DFT results

[r2SCAN] monoclinic promethium sulfide (PmS2) (space group P21/c): formation energy = -2.0 eV per atom
[r2SCAN+U] monoclinic CrScSbO6 (space group Cc): formation energy = -2.4 eV per atom
[r2SCAN+rVV10] monoclinic cesium copper gold sulfide (CsCuAu2S2) (space group C2/m): formation energy = -0.6 eV per atom
[r2SCAN] rhombohedral calcium niobium nitride (CaNbN2) (space group R-3m): formation energy = -1.4 eV per atom
[HSE06] Ca2InPN4 (space group Pmn21): formation energy = -0.7 eV per atom
[r2SCAN] hexagonal strontium silver arsenide (SrAgAs) (space group P63/mmc): formation energy = -0.9 eV per atom
[HSE06] orthorhombic RbPO3 (rubidium metaphosphate) (space group Pnma): formation energy = -2.3 eV per atom; vs lab value: RbPO3 (P21/c): formation enthalpy -1237 kJ/mol (298.15 K, National Bureau of Standards evaluation of decomposition pressures)
[HSE06] MgBe2Se3 (space group Cmc21): formation energy = -1.1 eV per atom
[r2SCAN] tetragonal cesium gadolinium sulfide (CsGdS4) (space group P4/nbm): formation energy = -1.4 eV per atom
[r2SCAN] rhombohedral magnesium nickel phosphide (Mg2Ni3P) (space group R-3m): formation energy = -0.5 eV per atom
[r2SCAN] trigonal TiSrTeO6 (space group P312): formation energy = -2.5 eV per atom
[r2SCAN] tetragonal PrTi2Ir2 intermetallic (space group I4/mmm): formation energy = -0.9 eV per atom
[r2SCAN] Na4Sn (space group R-3m): formation energy = -0.2 eV per atom; vs lab value: Na4Sn (phase not stated): formation enthalpy -21 kcal/mol (298 K)
[r2SCAN+rVV10] monoclinic mercury cadmium telluride (HgCd2Te3) (space group Cc): formation energy = -0.4 eV per atom
[r2SCAN+rVV10] rhombohedral InSbTe2 (space group R3m): formation energy = -0.2 eV per atom
[r2SCAN] monoclinic Cu2SiS3 (space group Cc): formation energy = -0.6 eV per atom